{"compound": "Sr2Fe2As2N", "space_group": "C2/m, no. 12", "method": "LDA", "DOS near EF (about ±0.4 eV) [states/eV per atom]": 0.593}
{"compound": "TaCo2", "space_group": "Cmmm", "method": "PET-OMat-S (machine-learned potential)", "cell volume per atom [Å³/atom]": 12.8, "measured": "TaCo2 (Fd-3m): volume 12.59 Å³/atom (diffraction)"}
{"compound": "VZnAl2", "space_group": "I-4m2", "method": "MS2", "DOS near EF (about ±0.4 eV) [states/eV per atom]": 0.559}
{"compound": "RuPS", "space_group": "P21/c", "method": "mBJ", "hole effective mass (harmonic mean over directions) [m_0]": 0.761}
{"compound": "VNi3", "space_group": "Pmmn, no. 59", "method": "PET-OMat-S (machine-learned potential)", "ΔHf [eV/atom]": -0.25}
{"compound": "Ba2AlGaSn2H2", "space_group": "P3m1", "system": "1 + 1 superlattice", "method": "PBEsol", "theoretical bandgap energy [eV]": 0.50}
{"compound": "AlGaS2Te", "space_group": "Pmm2, no. 25", "system": "periodic 2/2 multilayer", "method": "PBEsol", "remark": "doubtful", "hole effective mass (harmonic mean over directions) [m_0]": 1.747}
{"compound": "Fe2Co4AlGa", "space_group": "P4/mmm, no. 123", "system": "periodic 1/1 multilayer", "method": "MACE-MPA-0 (machine-learned potential)", "cell volume per atom [Å³/atom]": 11.8}
{"compound": "YRhIn2", "space_group": "Cmcm", "method": "vdW-DF-cx", "DOS near EF (about ±0.4 eV) [states/eV per atom]": 0.556}
{"compound": "SnSiO4", "space_group": "I4_1/a, no. 88", "method": "LDA", "cell volume per atom [Å³/atom]": 9.5}
{"compound": "SrCaIr2O6", "space_group": "Amm2, no. 38", "system": "periodic 1/1 multilayer", "method": "HSEsol", "cell volume per atom [Å³/atom]": 11.4}
{"compound": "CrSCl", "system": "sheet, two layers, turned 180°, Cl over Cl", "method": "rVV10", "net spin moment [Bohr magnetons per atom]": 1.00}
{"compound": "Cr4AsP", "space_group": "P4/mmm", "system": "1 + 1 superlattice", "method": "r2SCAN", "remark": "not the ground state", "DOS near EF (about ±0.4 eV) [states/eV per atom]": 0.620, "spin polarization ratio near the Fermi energy [%]": -43.80, "maximum site-projected spin moment [μB]": 3.116}
{"compound": "V2IrRh", "space_group": "Cmmm, no. 65", "system": "periodic 1/1 multilayer", "method": "PBEsol", "bulk elastic modulus [GPa]": 277}
{"compound": "Mg3ZnSe2Te2", "space_group": "Pmm2, no. 25", "method": "PET-MAD-S 1.6 (machine-learned potential)", "ΔHf [eV/atom]": -1.11}
{"compound": "rock-salt ZrN", "space_group": "Fm-3m", "method": "r2SCAN", "polycrystalline Poisson's ratio ν (Hill average)": 0.253, "vL (polycrystal) [km/s]": 8.085, "transverse elastic wave velocity in the polycrystal [km/s]": 4.651, "Debye temperature from elastic constants [K]": 670.4, "measured": "Poisson's ratio 0.25, Debye temperature 515 K (B1, calorimetric, computed per mole of metal atoms only, low-temperature specific heat)"}